DFT results

PBE predicts that La2IrSi2 (Pbam) has an average volume per atom of 21.3 Å³/atom.

r2SCAN+rVV10 gives AgClF (Pmmn) an average volume per atom of 20.4 Å³/atom.

r2SCAN predicts that CsScSb2 (P-6m2) has an average volume per atom of 38.2 Å³/atom.

r2SCAN gives Ti<sub>3</sub>MgC (Pm-3m) an average volume per atom of 15.3 Å³/atom.

r2SCAN gives SrAlPO (P63mc) an average volume per atom of 19.4 Å³/atom.

r2SCAN gives RbLiPt (P63/mmc) an average volume per atom of 26.8 Å³/atom.

r2SCAN gives ZnFe<sub>3</sub> (P6<sub>3</sub>/mmc) an average volume per atom of 12.2 Å³/atom.

r2SCAN gives AgTlF<sub>6</sub> (P-1) an average volume per atom of 13.1 Å³/atom.

r2SCAN gives SnGaLi (P6<sub>3</sub>mc) an average volume per atom of 21.2 Å³/atom.

r2SCAN predicts that MgO (Fm-3m) (non-spin-polarized) has an average volume per atom of 9.3 Å³/atom. Experimentally, MgO (Fm-3m) has a volume of 9.28 Å³/atom (77 K, diffraction).

r2SCAN+rVV10 predicts that CrMn<sub>2</sub>O<sub>6</sub> (P4<sub>2</sub>/mnm) has an average volume per atom of 9.2 Å³/atom.

r2SCAN predicts that CrFe<sub>3</sub>KO<sub>7</sub> (P3) has an average volume per atom of 13.0 Å³/atom.